Simulation summary

We ran HSE06@PBE on the (11-20) face of rhombohedral AlGaSb$_{2}$ in R3m, No. 160 (d$_{slab}$ = 8.8 Å) and found that its calculated band gap is 1.24 eV.
When the (001) face of TiO$_{2}$-II (d$_{slab}$ = 9.8 Å) is calculated with HSE06, the calculated band gap is 4.03 eV. When TiO2 (Pbcn) is measured, the band gap is 3.18 eV (powder, nanostructure, valence-loss EELS and UV-VIS diffuse reflectance).
We ran PBE on Ag$_{Au}$ in orthorhombic Au in Cmcm, No. 63 (12.5% Ag doping, +0.8% biaxial strain in the (11-20) plane) (remark: doubtful) and found that its density of states within about 0.4 eV of the Fermi level is 0.296 states/eV per atom.
We ran r2SCAN on monoclinic WNbTa$_{8}$C$_{10}$ in P2/m, No. 10 and found that its density of states within about 0.4 eV of the Fermi level is 0.333 states/eV per atom and its energy of mixing from Ta4NbC5 and Ta4WC5 in the R-3m structure is -2.454 meV/atom.